PBEsol0 predicts that ScSbIn2O6 [No. 146] (1 + 1 superlattice) has a theoretical band gap of 3.7 eV.
DFT-HSE06 gives Ti2Ir2SiGe [Pmn21] a cell volume per atom of 15 Å³/atom.
PET-OMat-S (machine-learned potential) predicts that RuCo [Pmma] has a cell volume per atom of 12 Å³/atom.
DFT-PBEsol gives SnCeO4 [No. 166] (2 + 2 superlattice) a Voigt–Reuss–Hill shear modulus of 65.94 GPa, a VRH Young's modulus of 177.7 GPa, a polycrystalline Poisson's ratio ν (Hill average) of 0.347, a longitudinal wave speed c_L in a polycrystal of 6.177 km s⁻¹, a v_t (polycrystal) of 2.989 km s⁻¹ and a Debye temperature from elastic constants of 435.6 K.
MACE-MPA-0+D3(BJ) (machine-learned potential) gives BaCa2SnO [P4/mmm] a bulk modulus of 52 GPa.
SevenNet-0 (machine-learned potential) gives PtNiNb [No. 47] (1 + 1 superlattice) a Voigt–Reuss–Hill shear modulus of 45.78 GPa, a VRH Young's modulus of 127.9 GPa, a polycrystalline Poisson's ratio ν (Hill average) of 0.396, a longitudinal wave speed c_L in a polycrystal of 4.500 km s⁻¹, a v_t (polycrystal) of 1.865 km s⁻¹ and a Debye temperature from elastic constants of 257.2 K.
DFT-HSE06 predicts that PtMo [No. 51] has a theoretical band gap of 0.0 eV.
PET-OMat-S+D3(BJ) (machine-learned potential) gives Cd2HgMgSe4 [No. 82] (1 + 1 superlattice) a cell volume per atom of 28 Å³/atom.
DFT-r2SCAN gives OsRuN4 [P2/m] (1 + 1 superlattice) a heat of formation of 0.4 eV atom⁻¹.
PET-OMat-S (machine-learned potential) gives Ta2Rh2Cu2Ni3Pt3 [R3m] (2 + 2 superlattice) a heat of formation of -0.2 eV atom⁻¹.
DFT-r2SCAN gives In2AsP [P4/mmm] (3 + 3 superlattice) a heat of formation of -0.1 eV atom⁻¹.
DFT-HSE06 predicts that Heusler GaCo2Fe (remark: doubtful: it includes the strain energy of another functional's geometry) has a heat of formation of -0.3 eV atom⁻¹. Experimentally, it has a formation enthalpy of -103 kJ/mol, or -0.267 eV per atom (give or take 0.027, at 298 K, by direct synthesis calorimetry).